Simulation summary

| formula | space group | system | method | remark | result | experiment |
|---|---|---|---|---|---|---|
| monoclinic MgNiP2O7 | Cc | - | r²SCAN+U | - | bulk modulus 117 GPa | - |
| In6Se2S5 | P-1 | - | r2SCAN meta-GGA | - | net moment 0.00 μB per atom | - |
| cubic Sr2Al3O6 | I-43m | gap: G0W0 | the Bethe-Salpeter equation (on r²SCAN's bands, from G0W0's gap), with any spin-orbit correction | - | photon energy of the first bright exciton, with its try's spin-orbit shift 1.72 eV | - |
| cubic Hf3TiNi4Ge4 | P-43m | gap: HSE06, wavelength: 365, period: 100, width: 27, height: 150 | Meep, on r²SCAN with the gap of HSE06 | - | wire-grid extinction ratio at 365 nm 55.1 dB; wire-grid transmittance at 365 nm 65 % | - |
| tetragonal Li2Ba3Te2F4 | I4/mmm | - | HSE06 hybrid DFT | - | computed band gap 3.43 eV | - |
| orthorhombic Li2ZnTiO4 | Pmn21 | - | r²SCAN+U | - | volume 11.1 Å³ per atom | - |
| tetragonal zircon BiVO4 | I41/amd | - | r²SCAN+rVV10 | - | volume 14.2 Å³ per atom | volume 14.63 Å³/atom (diffraction) |
| orthorhombic U8VMo2Tc | Imm2 | - | r²SCAN, intrinsic part, bands filled at 300 K | - | spin Hall conductivity in r2SCAN -1415 ħ/e S/cm; spin Hall conductivity in r2SCAN with the spin along its own flow 1282 ħ/e S/cm | - |
| ZnMoO4 | P2/c | - | r²SCAN with independent particles and HSE06's gap, at 589 nm | - | birefringence at 589 nm, if that lies below the direct gap 0.222; refractive index at 589 nm, if that lies below the direct gap 2.42 | - |
| cubic Ba2MgTaO6 | Fm-3m | (210) facet | r2SCAN meta-GGA | - | surface energy 1.00 J/m² | - |
| tetragonal ScSbSe2S | I4/m | - | HSE06 hybrid DFT | - | computed least direct gap 1.78 eV | - |
| tetragonal KCoAs | P4/nmm | - | r2SCAN meta-GGA | - | density 3.55 g/cm³; energy above competing phases 67 meV/atom; cohesive energy 3.14 eV/atom; states at Fermi level 0.58 per eV per atom | - |
| Ca5MgZn8O2N8 | P63mc | - | r2SCAN meta-GGA | - | energy of formation -0.94 eV per atom | - |
| cubic Tl2Ta2Si3O12 | P213 | temperature: 300 | r2SCAN meta-GGA | - | lattice thermal conductivity in r2SCAN at 300 K in the best direction 0.84 W/(m K); mean lattice thermal conductivity with one isotope of each element at 300 K by the Boltzmann equation in r2SCAN 0.84 W/(m K); share of the heat-carrying phonons' scattering that is by four-phonon collisions at 300 K by the Boltzmann equation in r2SCAN 16.2 %; free path beyond which half of the heat is carried at 300 K by the Boltzmann equation in r2SCAN 1.4 nm; lattice thermal conductivity along a at 300 K by the Boltzmann equation in r2SCAN 0.84 W/(m K); lattice thermal conductivity along b at 300 K by the Boltzmann equation in r2SCAN 0.84 W/(m K) | - |
| tiemannite (HgSe) | - | (210) facet | r²SCAN+rVV10 | perhaps lowered by a distortion | surface energy 0.34 J/m² | - |
| orthorhombic Mn2CoIr6Ga2Ge | Immm | - | r2SCAN meta-GGA | - | volume 13.7 Å³ per atom | - |
| cubic CaY3BiSe3 | Pm-3m | - | r²SCAN+rVV10 | - | energy of formation -1.84 eV per atom | - |
| hexagonal Al3NbO6 | P63/mmc | - | r²SCAN+rVV10 with independent particles and HSE06's gap, at 589 nm | - | birefringence at 589 nm, if that lies below the direct gap 0.787; refractive index at 589 nm, if that lies below the direct gap 2.46 | - |
| trigonal CuScTe2 | P3m1 | - | HSE06 hybrid DFT | - | net moment 0.00 μB per atom | - |
| cubic BeAl31As32 | P-43m | - | r2SCAN meta-GGA | - | energy of formation -0.60 eV per atom | - |
| monoclinic Cs2HgSiTe4 | C2 | - | an optimally tuned hybrid (PBE-based) | - | tuned share of exact exchange at short range 33.0 %; spread of the Wannier function that it's tuned on 7.66 Å² | - |
| cubic Nb6PtAl | Pm-3 | (312) facet | r2SCAN meta-GGA | - | surface energy 2.42 J/m² | - |
| Mn2Co4GeSi | P4/mmm | - | DFT (PBEsol) | - | phonon-limited resistivity at 300 K along the best direction 11.48 μΩ cm; mean spin polarisation of a current that phonons alone scatter 100 %; size of the mean spin polarisation of a current that phonons alone scatter 100 %; largest spin polarisation along any direction of a current that phonons alone scatter 100 % | - |
| cubic BAs | - | carriers: holes | a thermal average over PBEsol's bands (fitted to HSE06's, with spin-orbit coupling) | - | holes' conductivity mass on HSE06's bands 0.348 mₑ | - |